DFT results

NiSb2O4 (P42/mbc) by r²SCAN+U+rVV10 → bulk modulus K 69 GPa
Ca2N (R-3m, no. 166) by rev-vdW-DF2 → formation energy -0.9 eV atom⁻¹
Lu2ZrO5 (C2/m), temperature: 300 by HSE → phonon thermal conductivity in the direction of highest conductivity at room temperature from HSE06 Boltzmann transport calculations 4.15 W/(m·K), HSE06-BTE average κ_lat at room temperature with no isotope scattering 3.64 W/(m·K), Γ_4ph/Γ_total of heat-carrying modes (300 K, BTE, HSE06) 9.0 %, Λ50 at room temperature (phonon BTE, HSE06) 19.9 nm, κ_lat (a axis, 300 K, HSE06 BTE) 3.41 W/(m·K), κ_lat along the b axis at room temperature from the phonon Boltzmann equation in HSE06 4.15 W/(m·K)
Tl2B12H12 (Fm-3, no. 202) by HSE → calculated smallest direct gap 5.68 eV, calculated energy gap including spin-orbit interaction 4.66 eV
ordered ZnTe0.25Se0.75 (R3m, no. 160) by r²SCAN → formation energy -0.8 eV atom⁻¹
double perovskite Sr2CuTeO6(1 1 2) surface by r²SCAN → surface energy γ 1.1 J m⁻²
CuGeAsS (R3m) by r²SCAN+rVV10 → ρ_calc 5.10 g/cm3, energy above the lowest-energy combination of other phases -18 meV per atom, E_coh per atom 3.84 eV atom⁻¹
LaMoO3 (Pnma, no. 62), temperature: 300 by Boltzmann equation in r²SCAN+U → mean relative phonon linewidth at room temperature (r2SCAN+U) 2.2 %
Sr2CaGe2N2 (P21/m), (101) surface by r²SCAN → surface energy γ 0.9 J m⁻²
phenacite-type Ge3N4 by r²SCAN, harmonic → r2SCAN-calculated lowest optical vibrational frequency at Γ (minus sign for imaginary modes) 113 cm⁻¹, r2SCAN maximum zone-center phonon frequency without the nonanalytic correction 916 cm⁻¹, r2SCAN minimum phonon frequency ω_min over cell-doubling modes (< 0 if imaginary) 56 cm⁻¹, largest imaginary phonon frequency (r2SCAN, given as negative, 0 if none) 0 cm⁻¹, max. phonon freq. (r2SCAN) 930 cm⁻¹, phonon DOS centroid (r2SCAN) 476 cm⁻¹ [observed: Ge3N4 (Fd-3m): highest zone-centre phonon 854 cm⁻¹ (polycrystal, Raman)]
Mn3Cu5 (Cmmm, no. 65) by r²SCAN → formation energy 0.0 eV atom⁻¹
Mn5Ga2Si(1 0 0) surface (Cmcm, no. 63) by r²SCAN → vacuum work function 4.7 eV
Bi8S3 (R-3m, no. 166) by r²SCAN → magnetic moment per atom 0.0 Bohr magnetons per atom
orthorhombic FeGaO3 by r²SCAN+U → calculated smallest direct gap 2.79 eV, calculated energy gap including spin-orbit interaction 2.61 eV [observed: band gap 2.3 eV (approximate value); FeGaO3 (rhombohedral, R3c): band gap 2.26 eV (film, nanostructure, UV-vis absorption)]
MgBe13 (Fm-3c, no. 226) by r²SCAN → maximum phonon frequency ω_max at the Gamma point (no NAC) 745 cm⁻¹, min. optical phonon freq. 164 cm⁻¹, RMS phonon frequency 517 cm⁻¹
Cu2HgO4 (I4_1/a, no. 88), gap: HSE06 by r²SCAN with the gap of HSE06, with independent particles → film thickness required to reach an optical density of 3 at 193 nm 71 nm, film refractive index at 193 nm 1.37, imaginary refractive index k of the film at 193 nm 1.55
chalcopyrite CaGeN2 by HSE06+D3 → magnetic moment per atom 0.0 Bohr magnetons per atom
KZn4P3 (R-3m) by HSE06 with spin-orbit coupling where it matters, at 300 K → HSE06 electron DOS mass 2.08 m_e
AgZn2GaSe4 (I-42m) by HSE06 with spin-orbit coupling where it matters, at 300 K → hole density-of-states effective mass (HSE06) 0.80 m_e
AgMn3Cl8 (C2/m) by HSE (remark: without spin-orbit coupling) → n-type Fermi surface complexity factor Nv*K* from HSE06 1.1, effective mass m* of electrons along the axis of smallest mass from the HSE06 hybrid functional 1.14 m_e, largest principal electron effective mass (HSE06) 11.32 m_e, assured n-type complexity factor calculated with the HSE06 hybrid functional 1.1, assured DOS mass md* for electrons from HSE06 2.02 m_e, HSE06 electron effective mass averaged in the layer plane 2.11 m_e
Mg5ZnO6 (C2/m) by AMSET without the carriers' screening of phonons (r²SCAN's bands fitted to HSE06's, with spin-orbit coupling) → POP share of the total electron scattering rate at 900 K (pure crystal) 99 %, n-type power factor anisotropy at 900 K (AMSET, best-axis peak over worst-axis value at the same doping) 1.0, maximum n-type power factor along the best axis at 900 K (AMSET) 2.1 μW/(cm K²), electrical conductivity at an electron concentration of 10¹⁹ cm⁻³ and 900 K (AMSET) 16 S/cm, μe (n = 10¹⁹ cm⁻³, 900 K, AMSET) 10 cm2/V·s
Na2ZnSnO4 (Pc, no. 7) by r²SCAN → formation energy -1.7 eV atom⁻¹
alpha-SrAl2O4 by a photodiode's simulation (drift-diffusion, with HSE06's gap and AMSET on r²SCAN's bands) → bandwidth (BW) as a photodiode 0.07 GHz, efficiency-bandwidth product 0.03 GHz, saturation photocurrent per unit area 19.7 A/cm², quantum efficiency at a wavelength of 193 nm 47 %
inverse spinel NiFe2O4 (Imma, no. 74) by Boltzmann equation in the hybrid HSE06 (remark: without scattering by spins) → κL,max/κL,min at room temperature (HSE06, BTE) 1.06, lowest principal lattice thermal conductivity (LTC) at room temperature from an HSE06 phonon BTE calculation 26.49 W/(m·K), HSE06-BTE ⟨κl⟩ at room temperature 27.45 W/(m·K), isotropically averaged κph for 20 nm grains at room temperature at the HSE06 level 5.88 W/(m·K) [observed: NiFe2O4 (inverse spinel, Fd-3m): thermal conductivity 3.8 W/(m K) (298 K, approximate value)]